Computed values

formula & symmetry & case & functional & remark & result & experiment \\
\hline
silver cadmium gallium telluride Ag$_3$Cd$_3$Ga$_{11}$Te$_{20}$ & R3 & - & r2SCAN+rVV10 & - & mean atomic volume 30.4 Å³/atom & - \\
yttrium aluminum oxide Y$_4$Al$_4$O$_{11}$ & P1 & - & r2SCAN & - & mean atomic volume 10.7 Å³/atom & - \\
CdIr2Te4 & Fd-3m & - & r2SCAN & - & density 8.90 g/cm³; energy above the lowest-energy combination of other phases 30 meV/atom; cohesive energy E$_c$ 3.84 eV per atom & - \\
Hf$_2$O$_3$Se & P2$_1$ & - & r2SCAN & - & electronic part of the relative permittivity at the r²SCAN level 5.87 & - \\
CeCmO4 & I41/amd & - & HSE06 & - & computed minimum direct band gap 1.51 eV & - \\
CuGaSi$_2$As$_4$ & I-42m & start: HSE06 & G0W0 from HSE06 & - & minimum direct energy gap E$_g$ from HSE06-based G₀W₀ 0.87 eV; smallest vertical gap relative to the band gap E$_g$, both from HSE06-based G₀W₀ 0.14 eV & - \\
Li$_3$Hf$_5$Co$_3$Ni$_2$Ge$_5$ & C2 & - & HSE06 & - & computed minimum direct band gap 1.50 eV & - \\
calcium magnesium manganese oxide CaMgMn$_2$O$_4$ & Pmn2$_1$ & - & r2SCAN & - & computed band gap volume deformation potential 0.52 eV; band gap pressure coefficient -4.7 meV per GPa; computed volume deformation potential of the minimum direct band gap -0.63 eV; magnetic moment increase Δμ/μ under 1% tensile volumetric strain 0.17 % & - \\
lithium indium silicide LiInSi & P6$_3$mc & - & r2SCAN+rVV10 & - & elastic shear modulus 39 GPa; modulus of elasticity 95 GPa & - \\
π-tin monoselenide & - & - & PBEsol & - & computed minimum direct band gap 0.89 eV; computed band gap in the presence of spin-orbit coupling 0.84 eV & SnSe (Pnma): smallest direct gap = 1.3 eV (bulk); SnSe (cubic pi-SnS type, 64 atoms per cell, P213): band gap = 1.28 eV (nanostructure, UV-vis-NIR absorption) \\
Mg2WO5 & Cmcm & - & r2SCAN & - & mean atomic volume 12.0 Å³/atom & - \\
Ba2HfTe4 & Pbam & (021) surface & r2SCAN+rVV10 & perhaps lowered by a distortion & E$_{surf}$ 0.43 J m-2 & - \\
lanthanum nickel telluride La$_2$NiTe$_6$ & Amm2 & wavelength: 633, thickness: 10 & r2SCAN & - & minimum plasma energy over polarizations 0.39 eV; E$_p$,mid/E$_p$,max of the three principal plasma energies 0.95; R(633 nm) 45 %; −Re(ε)/Im(ε) at a wavelength of 633 nm 0.00; L* colour parameter 66; a* (+ red, − green) 7 & - \\
copper manganese aluminum telluride Cu$_4$Mn$_{13}$Al$_{11}$Te$_{32}$ & P-4 & - & r2SCAN & - & bulk modulus 38 GPa & - \\
Pb$_4$Cu$_2$Se$_4$S & Cm & no spin & r2SCAN & - & mean atomic volume 25.8 Å³/atom & - \\
ZnCo7B4 & Cmmm & - & r2SCAN & - & density 8.21 g/cm³; energy above the lowest-energy combination of other phases 81 meV/atom; cohesive energy E$_c$ 5.06 eV per atom; electronic density of states at the Fermi level N(E$_F$) 0.55 per eV per atom & - \\
Ti$_3$AsSe$_2$ & P-6m2 & - & r2SCAN+rVV10 & the magnetic order is undecided & net magnetization 0.09 μ_B/atom & - \\
rhenium triboride (ReB$_3$) & P-6m2 & (21-30) surface & PBEsol & - & E$_{surf}$ 3.66 J m-2 & - \\
strontium selenite (SrSeO$_3$) & P2$_1$/m & - & r2SCAN+rVV10 & - & density 4.76 g/cm³; energy above the lowest-energy combination of other phases -134 meV/atom; cohesive energy E$_c$ 4.75 eV per atom & - \\
wurtzite CdSe & P63mc & wavelength: 248 & HSE06 with independent particles & - & optical absorption coefficient at 248 nm (HSE06 bands) 62.44 per μm; electronic dielectric constant ε$_∞$ (HSE06, IPA) 5.71 & electronic permittivity = 6.1 \\
LiScAu6 & Fm-3m & - & r2SCAN & - & mean atomic volume 17.3 Å³/atom & - \\
PWO (PbWO$_4$) & I4$_1$/amd & - & r2SCAN & - & formation energy per atom -2.03 eV per atom & PbWO4 (tetragonal, I41/a): formation enthalpy = -1.9369 eV/atom (298 K) \\
calcium cerium niobium oxide CaCeNb$_2$O$_8$ & C2 & - & PBEsol & - & mean atomic volume 12.3 Å³/atom & - \\
CsSiAsTe & P-43m & - & HSE06 & - & computed minimum direct band gap 2.44 eV & - \\